PbO [P63mc] by LDA -> computed Eg 1.7 eV [measured: PbO (α, P4/nmm): band gap = 1.96 eV (direct)]
Mn2FeCo [Pmm2], +1% uniaxial strain along [001] by PBEsol (remark: doubtful) -> computed Eg 0.0 eV
rhombohedral NbTaLi2O6 [R3], +2.4% biaxial strain parallel to (0001) by HSE06@PBE -> computed Eg 5.5 eV
rocksalt rubidium iodide, external pressure of 1 GPa by GW (G0W0@LDA) -> computed Eg 6.0 eV [measured: RbI (rocksalt, Fm-3m) at ambient pressure: band gap = 6.1 eV]
half-Heusler CoNbSb [F-43m] by vdW-DF2 -> computed Eg 0.0 eV
RbOs2C6 [Fd-3m], on the lattice of RbOs2O6 by PBEsol -> computed Eg 0.0 eV
hexagonal Na2Te (sodium telluride) [P6_3/mmc] by r²SCAN -> computed Eg 1.7 eV
rhombohedral B2CS [R3m], external pressure of 1.5 GPa by HSE06@PBE -> computed Eg 1.9 eV
CuCdS2 [P-4m2], on the lattice of CuZnS2 by r²SCAN -> computed Eg 0.0 eV
rhombohedral AlInO3 [R32], under uniaxial strain of +0.75% in the [0001] direction by optB88-vdW -> computed Eg 2.2 eV
orthorhombic Al4GaInAs6 [C222], +2.4% biaxial strain in (001), no Poisson relaxation by LDA -> computed Eg 0.7 eV
trigonal SnSi4C5 [P3m1], under uniaxial strain of -1% in the [0001] direction by GFN1-xTB (tight binding) -> computed Eg 1.9 eV
monoclinic AgAuNi2 [C2/m], ferromagnetic (100) planes stacked antiferromagnetically by r2SCAN+rVV10 -> computed Eg 0.0 eV
InGa2AlS4 [P3m1], on the lattice of InGa2AlSe4 by PBE+D3(BJ) -> computed Eg 0.8 eV
PtHgO2 [P21/c], -2% uniaxial strain along [010] by PBE -> computed Eg 0.4 eV
cubic Cu2O (cuprous oxide) [Pn-3m], under uniaxial strain of +4.5% in the [110] direction by PBEsol -> computed Eg 0.5 eV [measured: unstrained Cu2O (Pn-3m): band gap = 2.17 eV]
hexagonal WZrC2 [P-6m2], +1.2% biaxial strain parallel to (0001) by rev-vdW-DF2 -> computed Eg 0.0 eV
MoSSe [P-6m2] by PBE+D3(BJ) -> computed Eg 0.7 eV [measured: MoSSe (P3m1): optical gap = 1.78 eV (film, 1 layer, 0 K, photoluminescence of the neutral exciton)]
rhombohedral MoZrNa2O6 [R3] by PBEsol -> computed Eg 2.0 eV
CaMgHfGe2 [Cmmm] by PBEsol -> computed Eg 0.0 eV
tetragonal Hf3BaO6 [P4/mmm] by r2SCAN+rVV10 -> computed Eg 0.0 eV
tetragonal Sc2InBN4 [I-4m2] by PBE -> computed Eg 0.7 eV
Li2SbNbO6 [R3] by PBEsol0 -> computed Eg 4.9 eV
tetragonal Mn2NdSi2 [I4/mmm] by PBEsol -> computed Eg 0.0 eV